Computed values

TiNbAlC in P3̄m1, trigonal; r²SCAN; D(E) averaged from about 0.4 eV below to about 0.4 eV above EF: 0.323 states/eV per atom
Ba₂PrSbO₆ in Fm3̄m, cubic; PBEsol; mean atomic volume: 16 Å³ per atom
ordered TiSi₀.₅Ge₀.₅(1 0 0) surface in Pmn2₁, orthorhombic, 5.5 Å thick; BLYP; D(E) averaged from about 0.2 eV below to about 0.2 eV above EF: 0.524 states/eV per atom
Sb4SeTe5 in C2/m, sheet, 2 layers; PET-OMat-S+D3(BJ) (machine-learned potential); cleavage energy Ecl: 0.4 J/m²
TiPt₃SSe₇ in Pm, monoclinic; MS2; D(E) averaged from about 0.4 eV below to about 0.4 eV above EF: 0.206 states/eV per atom
Ni₂Ga₃(0001) surface in P3̄m1, trigonal, 9.8 Å thick; SevenNet-0 (machine-learned potential); specific surface energy: 1.1 J/m²
BN (boron nitride) in P6̄m2, hexagonal, nanosheet, N = 2 layers; rev-vdW-DF2; theoretical bandgap: 4.5 eV [experimental value: BN (P-6m2): optical gap 6.15 eV (nanostructure, 1 layer, 4 K, deep-UV reflectance contrast)]
Ge₂PBr in Pmn2₁, orthorhombic, nanosheet, layer count 1; GLLB-SC; theoretical Eg^dir: 1.919 eV